First-principles data

Within M08-SO, Ba2AlGa3O8 [P3] is found to have a theoretical band gap of 7.13 eV.
The (101) surface of Zr₄Ru [No. 87] (12.1 Å thick) was studied in rev-vdW-DF2, where its theoretical band gap equals 0.00 eV.
MgPd2 [Pnma] was studied in HISS, where its theoretical band gap equals 0.00 eV.
In₅SnSbAs₂Te [No. 1] was studied in BEEF-vdW, where its theoretical band gap equals 0.00 eV.
Within DFT (PBEsol), the (100) surface of LaTi₂Ga₄ [No. 139] (3.4 Å thick) is found to have a theoretical band gap of 0.00 eV.
Within PBEsol+SOC, Hf₃Zr₂MnGaSb₂ [No. 38] is found to have a theoretical band gap of 0.00 eV.
The (11-20) surface of KTlAu₂Te₂ [No. 164] (7.0 Å thick) was studied in r2SCAN meta-GGA, where its theoretical band gap equals 1.32 eV.
Within HSE12, SrO₂ [No. 63] is found to have a theoretical band gap of 4.97 eV.
Within BEEF-vdW, Hf₃Ir₅ [No. 55] is found to have a theoretical band gap of 0.00 eV.
Within HSE06 hybrid DFT, the (10-10) surface of MnFeSi [P-62m] (21.8 Å film) is found to have a theoretical band gap of 0.00 eV.
Within DFT (PBEsol), a (110) film of NbRuRhAl (about 8 Å thick, with Ga for the outermost Al) is found to have a theoretical band gap of 0.00 eV.
Within HISS, Ti₃C₂O [No. 12] is found to have a theoretical band gap of 0.00 eV.
Within r2SCAN meta-GGA, the (100) surface of TmCo₂B₂C [No. 139] (3.5 Å thick) is found to have a theoretical band gap of 0.00 eV.
Within PBE0@PBE, the (001) surface of TaNO [C2/m] (6.4 Å film) is found to have a theoretical band gap of 3.99 eV. In the lab, bulk TaNO (C2/m) shows an optical gap of 2.15 eV (roughly, at an unstated temperature).
The (100) surface of TaAsTe [No. 71] (7.1 Å thick) was studied in r2SCAN meta-GGA, where its theoretical band gap equals 0.00 eV.
Within BEEF-vdW, rhombohedral Ni₃C is found to have a theoretical band gap of 0.00 eV.
Within DFT-LDA, TaIrGe [No. 62] is found to have a theoretical band gap of 0.00 eV. Measurements on TaIrGe (cubic half-Heusler (LiAlSi-type), F-43m) find a band gap of 1.64 eV (ceramic, 300 K, UV-vis diffuse reflectance).
LaRhPdP₂ [No. 129] was studied in OFR2, where its theoretical band gap equals 0.00 eV.
A (001) thin film of ScVSb (thickness t ≈ 13 Å (ordered-cell indices)) was studied in HSE12s, where its theoretical band gap equals 0.00 eV.
Within HSEsol, PbHfO₃ [No. 11] is found to have a theoretical band gap of 3.34 eV. Experimentally, PbHfO3 (perovskite, Pbam) has a band gap of 3.4 eV (optical measurement).
YbPtGe [No. 62] was studied in TM (remark: 4f levels left out), where its theoretical band gap equals 0.00 eV. When it is measured, the band gap is 0 eV (a metal, no gap).
Within WC, the (100) surface of SrCa₂Pd₂ [No. 127] (7.9 Å thick) is found to have a theoretical band gap of 0.00 eV.
The (110) surface of HfRhCoGa [F-43m] (4.3 Å film) was studied in PBEsol+DMFT, where its theoretical band gap equals 0.00 eV.
CsVN₂ [No. 141] was studied in DD-PBE0, where its theoretical band gap equals 0.81 eV.